compound; symmetry; case; functional; remark; result; lab value
rhombohedral LiYTe2; R-3m, #166; -; HSE06; -; calculated minimum direct band gap 2.88 eV; -
rhombohedral LiCuNb2S4; R-3m, #166; -; r²SCAN; -; mean atomic volume 16.9 Å³ per atom; -
PbSn(BO3)2; R-3; -; r²SCAN; -; "ionisation energy of a hydrogen-like donor 57.18 meV; effective Bohr radius of a hydrogenic donor 9.1 Å; effective static dielectric constant seen by a point charge 14.4"; -
RhPdAs; Pnma; -; r²SCAN+rVV10; -; enthalpy of formation -0.50 eV per atom; -
orthorhombic PrYThAl4; Imm2, #44; -; r²SCAN; -; mean atomic volume 25.6 Å³ per atom; -
BiPO4; I41/a; -; an optimally tuned hybrid (PBE-based); -; "optimally tuned short-range exact-exchange fraction 28.3 %; ⟨r²⟩ − ⟨r⟩² of the Wannier function used for tuning 0.90 Å²"; -
tetragonal Ba2Pb2ZnF10; I4/mmm, #139; -; r²SCAN; -; enthalpy of formation -3.22 eV per atom; -
cubic HfRe; Pm-3m, #221; (100)-oriented surface; PBE; -; surface energy per unit area 2.72 J m⁻²; -
trigonal Ag2Hg2Cd; P-3m1, #164; -; r²SCAN+rVV10; -; calculated band gap Eg 0.00 eV; -
rhombohedral ordered NiGa0.6Al0.4; R-3m, #166; -; r²SCAN; -; "mass density 7.81 g cm⁻³; energy relative to competing phases 23 meV per atom; cohesive energy (E_coh) 4.39 eV per atom; density of states at the Fermi energy 0.40 per eV per atom"; -
EuNiP; P-6m2; -; r²SCAN; -; "mass density 7.23 g cm⁻³; energy relative to competing phases 7 meV per atom; cohesive energy (E_coh) 4.49 eV per atom; density of states at the Fermi energy 0.94 per eV per atom"; -
orthorhombic cuprous sulfate; Fddd, #70; -; r²SCAN+D4; -; mean atomic volume 12.2 Å³ per atom; -
PbI2; P-3m1; -; DD-RSH-CAM; -; bandgap calculated with the DD-RSH-CAM functional 3.17 eV; band gap 2.5 eV (earlier measurements by other methods)
solid solution of 20 mol% GaAs in GaP, Hg-doped at a level of 10^19.2 cm⁻³, grown under hydrogen (10^−1.5 bar, 900 °C, anion share 0) and thermally annealed at 375 °C; -; -; VASP (PBEsol with hybrid band edges); -; "log₁₀ of the free-hole density nh in cm⁻³ 18.39; log10 of the compensating charge concentration in cm⁻³ 18.43; supersaturation (μ − μ_sat) 1.10 eV"; -
Li-doped (10^18 cm⁻³) CdTe alloyed with 40% ZnTe and grown at 1000 °C with an anion share of 1; -; -; HSE (33% exact exchange) defect energies in mass action; in holes, at the solubility limit; log10 doping limit (cm⁻³) 19.50; -
Li2Be3S4; P-4m2; -; evGW0; -; calculated band gap Eg 4.29 eV; -
orthorhombic Gd2Mg2Ni2Cd; Cmmm, #65; -; r²SCAN; -; mean atomic volume 21.1 Å³ per atom; -
cubic K2YNpO6; Fm-3m, #225; -; r²SCAN; -; "mass density 5.37 g cm⁻³; energy relative to competing phases 10 meV per atom; cohesive energy (E_coh) 5.59 eV per atom"; -
tetragonal KBaMgF5; P4/nmm, #129; -; r²SCAN; -; total magnetic moment per atom 0.00 μB/atom; -
Sr2AgO2At; R-3m; -; r²SCAN; -; optical dielectric constant calculated with r2SCAN 4.16; -
cubic PrRhSi; P2_13, #198; -; r²SCAN; 4f levels left out; calculated band gap Eg 0.00 eV; -
tetragonal RaAl2Ge2; P4/nmm, #129; (100)-oriented surface; r²SCAN; -; work function φ 3.42 eV; -
monoclinic Ac2CoRu3B4; C2, #5; (11-1)-oriented surface, non-spin-polarized; r²SCAN; -; surface energy per unit area 1.34 J m⁻²; -
hexagonal BaAuSb; P6_3/mmc, #194; (10-13)-oriented surface; PBE; -; surface energy per unit area 0.61 J m⁻²; -